First-principles data

Formula; Space group; Case; experiment; Theory; Remark; Result
orthorhombic MnFe2Co; Pmmm, No. 47; -0.75% axial strain in the [100] direction; -; PBE; -; net magnetization 2.0 μB per atom
In4P3N; P-43m; -; -; LDA; doubtful; D(E) averaged from about 0.2 eV below to about 0.2 eV above E_F 0.042 states/eV per atom
MgSnN2; P3m1; -; -; LDA; -; cell volume per atom 14 A^3/atom
monoclinic ordered In0.25Al0.75N; Cm, No. 8; -; -; PBEsol; -; calculated direct band gap 2.212 eV
Ge5Si3; P3m1; -; -; TASK; -; calculated direct band gap 1.101 eV
ordered ZrSTe0.75Se0.25; -; freestanding sheet, in the Sn4S4Te3Se lattice; -; HSE06; doubtful; E_vac − E_CBM 4.7 eV
Co2GeSi; P21; -; -; PBE; -; cell volume per atom 12 A^3/atom
Ti4Si3Ge; Fmmm; -; -; r²SCAN; -; formation energy from the elements -0.5 eV per atom
trigonal ordered InP0.25As0.5Sb0.25; P3m1, No. 156; -; -; GFN1-xTB (tight binding); without LO-TO splitting; ω_max(Γ) 327 cm-1
CaZnO2; R-3m; R3m order with 50% unlike pairs; -; r²SCAN; -; E − E(R-3m order, 25% unlike pairs) -9.931 meV atom⁻¹
orthorhombic SrHg2Si2; Imm2, No. 44; +1.2% isotropic strain within the (001) plane; -; PBEsol; -; D(E) averaged from about 0.2 eV below to about 0.2 eV above E_F 0.316 states/eV per atom
monoclinic ordered Zn0.5Hg0.5Se0.25Te0.75; Cm, No. 8; -; -; LDA; doubtful: it includes the strain energy of another functional's geometry; formation energy from the elements -0.2 eV per atom
Ba2ScNbS6; Fm-3m; -; -; MACE-MPA-0 (machine-learned potential); -; cell volume per atom 25 A^3/atom
rutile stannic oxide; P4_2/mnm, No. 136; +1.6% axial strain in the [001] direction; unstrained SnO2 (P42/mnm): volume 11.97 Å³/atom (diffraction); rigid-ion Morse (force field); -; cell volume per atom 12 A^3/atom
tetragonal CoPd3; P4/mmm, No. 123; -; -; PET-OMat-S (machine-learned potential); -; cell volume per atom 15 A^3/atom
cubic ordered LiBr0.75Cl0.25; Pm-3m, No. 221; +3.38% shear deformation between [001] and [110]; -; PBE; -; CBM effective mass 0.38 m_e
wurtzite aluminium phosphide; -; -1.2% isotropic strain within the (11-20) plane; unstrained AlP (cubic, F-43m): density 2.4 g/cm³ (300 K); r²SCAN; -; "a-axis lattice constant 3.835 Å; lattice parameter c 6.272 Å; ρ 2.386 g/cm3; ⟨d_NN⟩ 2.351 Å; shortest P–neighbor distance in the first coordination shell 2.351 Å; maximum distance from P to its first-shell neighbors 2.360 Å"
trigonal ordered Mg0.5Zn0.5O; P-3m1, No. 164; +1.2% axial strain in the [11-20] direction; -; LDA; -; reciprocal of the direction-averaged inverse hole effective mass 1.211 m_e
GeBi2Te4; I-4m2; -; GeBi2Te4 (R-3m): highest zone-centre phonon 159.8 cm⁻¹ (single crystal, 4 K, Raman scattering); PET-MAD-S 1.6 (machine-learned potential); without LO-TO splitting; ω_max(Γ) 111 cm-1
tetragonal NaBi; P4/mmm, No. 123; -; -; PBEsol; without LO-TO splitting; ω_max(Γ) 162 cm-1
rock-salt zinc telluride; -; -; ZnTe (F-43m): shear modulus 23.5 GPa, Young's modulus 61.1 GPa; PBE; -; "total density of states (TDOS) at E_F 0.570 states/eV per atom; mean carrier speed at the Fermi energy 5.789 10⁵ m/s; G_H 22.13 GPa; VRH-averaged elastic modulus E 58.41 GPa; elastic modulus C11 92.14 GPa; elastic modulus C12 34.88 GPa"
VWSe4; -; sheet, +4% biaxial strain in its plane; -; MACE-MPA-0 (machine-learned potential); -; "energy relative to the unstrained structure 30.02 meV atom⁻¹; average in-plane stress σ_2D (+ tensile, − compressive) 3.616 N/m"
monoclinic Ag2MnC2O6; P2_1/c, No. 14; -; -; PBE+U; -; maximum local spin moment 4.640 Bohr magnetons
trigonal ordered Mo0.5W0.5AlN2; P3m1, No. 156; -; -; PBE; -; D(E) averaged from about 0.4 eV below to about 0.4 eV above E_F 0.581 states/eV per atom
rhombohedral Li2TaSbO6; R3, No. 146; -; -; HSE06@PBE; -; calculated band gap E_g 5.1 eV
hexagonal Pb2CuS3; P-6, No. 174; -; -; PBE; -; formation energy from the elements -0.2 eV per atom
tetragonal ordered InP0.5As0.5; I-42d, No. 122; -; -; PET-MAD-S 1.6+D3(BJ) (machine-learned potential); -; cell volume per atom 27 A^3/atom
monoclinic ordered In0.5Sc0.25Al0.25N; Cm, No. 8; -; -; PBE; -; "lowest zone-center optical phonon frequency (negative if imaginary) 94.23 cm-1; ε_∞ (isotropic average) 6.635; direction-averaged n(0) 2.576"
GeSb2S4; I-4m2; -; -; rVV10; -; cell volume per atom 24 A^3/atom
orthorhombic TiTa2Si6; C222, No. 21; -2% axial strain in the [010] direction; -; PBEsol; -; "D(E) averaged from about 0.2 eV below to about 0.2 eV above E_F 0.230 states/eV per atom; energy relative to the unstrained structure 6.751 meV atom⁻¹; longitudinal stress in uniaxial tension (+) or compression (−) -7.720 GPa"
orthorhombic ordered Ge0.5Si0.5O2; C222_1, No. 20; +3% isotropic strain within the (001) plane; -; revPBE+D3; -; "energy relative to the unstrained structure 5.089 meV atom⁻¹; half-trace of the in-plane stress tensor (compression negative) 1.976 GPa"
hexagonal titanium arsenide; P6_3/mmc, No. 194; -; -; PBE; -; D(E) averaged from about 0.2 eV below to about 0.2 eV above E_F 0.469 states/eV per atom